DFT results

* monoclinic La-Cu-Pd-Al compound La$_2$CuPd$_5$Al (Cm): r2SCAN volume 18.8 Å³/atom
* InGa3Al2P3Sb2As (P1): PET-OMat-S (machine-learned potential) volume 25.0 Å³/atom
* rhombohedral silver aluminum selenide AgAlSe$_2$ (R$\bar{3}$m): TM volume 22.5 Å³/atom [observed: AgAlSe2 (I-42d): volume = 23.83 Å³/atom (diffraction)]
* rhombohedral Sb$_4$SiSe$_2$S$_6$ (R3m): PBEsol+D3 volume 25.2 Å³/atom
* TeSeF (P-1): HSE06+D3(BJ) volume 21.3 Å³/atom
* NaAuCo2O4 (C2/m): r2SCAN volume 10.9 Å³/atom
* orthorhombic Mg-Pt-Ga compound MgPt$_2$Ga (Fmmm): OFR2 volume 14.7 Å³/atom
* orthorhombic rhodium antimonide Rh$_2$Sb (Pnma): PBEsol volume 15.7 Å³/atom [observed: volume = 15.89 Å³/atom (diffraction)]
* triclinic Fe-Pd-Pt-Ni compound Fe$_6$Pd$_3$PtNi$_4$ (P1): EAM (force field) volume 12.3 Å³/atom
* rhombohedral MoNa$_3$O$_3$F$_3$ (R3): LDA volume 12.2 Å³/atom [observed: volume = 13.31 Å³/atom (diffraction)]
* tetragonal Ru$_8$Cu$_2$Ni$_3$CoPt$_2$ (I4mm): PBEsol volume 12.6 Å³/atom
* FeRhPd (P4/nmm): PBEsol volume 13.2 Å³/atom
* rhombohedral calcium hafnium nitride CaHf$_3$N (R$\bar{3}$m): PBEsol volume 18.7 Å³/atom
* orthorhombic tantalum vanadium rhenium silicide Ta$_2$V$_3$Re$_6$Si (Amm2): PBEsol volume 14.4 Å³/atom
* monoclinic As$_2$SSe$_2$ (C2/m): PET-OMat-S+D3(BJ) (machine-learned potential) volume 21.8 Å³/atom
* tetragonal AgRaPoF (P4/nmm): r2SCAN volume 27.7 Å³/atom
* monoclinic Ga$_2$Cs$_2$As$_2$O (C2/m): OFR2 volume 25.9 Å³/atom
* monoclinic CdZnCa$_2$AsP (Pm): MACE-MPA-0 (machine-learned potential) volume 24.1 Å³/atom
* orthorhombic SnTiSi$_2$O$_8$ (Pmmm): revTPSS volume 9.8 Å³/atom
* trigonal Mg$_2$SeTe (P3m1): SevenNet-0 (machine-learned potential) volume 30.5 Å³/atom
* triclinic Nb$_2$Ta$_2$AsP$_7$ (P1): r2SCAN volume 16.3 Å³/atom
* cubic Pd-Pt-In compound Pd$_3$PtIn$_4$ (Im$\bar{3}$m): HSE06 volume 17.5 Å³/atom
* monoclinic V$_2$MgO$_2$F$_8$ (C2/m): r2SCAN+D3(BJ) volume 13.9 Å³/atom
* triclinic GaInB$_2$As$_4$ (P1): PBEsol (remark: doubtful: it relaxed to a cell whose proportions differ from the given one's by over 8%) volume 18.7 Å³/atom
* monoclinic Bi$_2$Ca$_2$O$_4$IBr (Pm): MACE-MPA-0+D3(BJ) (machine-learned potential) volume 20.7 Å³/atom
* rhombohedral Au-Cu-Sn compound AuCu$_2$Sn$_4$ (R$\bar{3}$m): PET-OMat-S (machine-learned potential) volume 22.0 Å³/atom
* monoclinic indium gallium aluminum phosphide InGa$_3$Al$_2$P$_6$ (C2): MACE-MPA-0 (machine-learned potential) volume 21.8 Å³/atom
* BaAlSiH (P3m1): r2SCAN volume 21.2 Å³/atom
* monoclinic Sn$_2$GeTe$_4$ (C2/m): HSE06 volume 31.1 Å³/atom
* tetragonal Ca-Ir compound Ca$_4$Ir (I4$_1$/amd): PET-MAD-S 1.6 (machine-learned potential) volume 33.6 Å³/atom
* orthorhombic Nb-Sn compound NbSn (Cmcm): PET-OMat-S (machine-learned potential) volume 21.0 Å³/atom
* monoclinic yttrium scandium carbide Y$_3$Sc$_3$C$_2$ (C2): PBEsol (remark: doubtful: it relaxed to a cell whose proportions differ from the given one's by over 8%) volume 21.6 Å³/atom